Calculated properties

Task: estimate the GGA-PBEsol result for Sc2O2ClI (P4mm).
Answer: average volume per atom 19 A^3/atom

Task: estimate the BEEF-vdW result for AlGa3In3P7 (R3m).
Answer: directionally averaged hole effective mass (harmonic mean) 0.217 mₑ

Task: estimate the revM06 result for InTlNa2Br4 (P2/m).
Answer: theoretical E_g 4.5 eV

Task: estimate the MACE-MPA-0 (machine-learned potential) result for IrTi (Cmmm) (+1.5% equibiaxial strain in (001), other strain components zero).
Answer: ΔE vs. the undeformed cell 10.00 meV per atom and direction-averaged in-plane stress σ_ip (positive for tension) 6.877 GPa

Experimentally, unstrained FeNi3 (Pm-3m) has a volume of 11.14 Å³/atom (diffraction).
Task: estimate the EAM (force field) result for L12 FeNi3 (Pm-3m) (ε_[110] = -3%, uniaxial).
Answer: average volume per atom 11 A^3/atom

Q: What does r2SCAN50 give for CuYOS (R-3m)?
A: The average volume per atom is 15 A^3/atom.

Q: What does r²SCAN give for Cd3BeSe4 (P-43m)?
A: The volumetric mass density is 5.390 g/cm^3, the mean distance to the closest neighbouring atom is 2.419 angstrom, the unit cell dimension a is 5.887 angstrom, the average distance d_avg from Be to the 4 nearest atoms is 2.280 angstrom and the average distance d_avg from Cd to the 4 nearest atoms is 2.651 angstrom.

Q: What does HSE give for ZnAg2 (I4/mmm) (under biaxial strain of +2.4% in the (100) plane)?
A: The theoretical E_g is 0.0 eV.

Q: What does GGA-PBEsol give for MgPb3Se2Te2 (R3m) (under biaxial strain of -1% in the (10-10) plane)?
A: The theoretical direct gap E_g,dir is 0.478 eV.

Q: What does vdW-DF-cx give for TiHf3C2N2 (P-6m2)?
A: The formation enthalpy is -1.3 eV/atom.

Q: What does DFT-LDA give for TiAg2CaS4 (I-4) (remark: doubtful: it includes the strain energy of another functional's geometry)?
A: The formation enthalpy is -1.0 eV/atom.

Task: estimate the PET-OMAD-S (machine-learned potential) result for MoPt2-type Pt2W (under biaxial strain of +1% in the (001) plane) (remark: without LO-TO splitting).
Answer: top zone-centre optical mode 189 cm^-1

Task: estimate the HSE06+D3 result for CaZnAsI (R-3m).
Answer: theoretical direct gap E_g,dir 1.550 eV

Q: What does PET-MAD-S 1.6+D3(BJ) (machine-learned potential) give for SbSeS (Cm)?
A: The formation enthalpy is -0.3 eV/atom.

Q: What does HSE give for Nb2TiBaO8 (C2/m)?
A: The theoretical direct gap E_g,dir is 4.638 eV.

Q: What does GGA-PBEsol give for AlScF6 (Fm-3m)?
A: The mean electronic dielectric constant ε_∞ is 2.093, the direction-averaged n(0) is 1.447, the n_e − n_o is 0.000 and the lowest zone-center optical phonon frequency (negative if imaginary) is -56.74 cm^-1.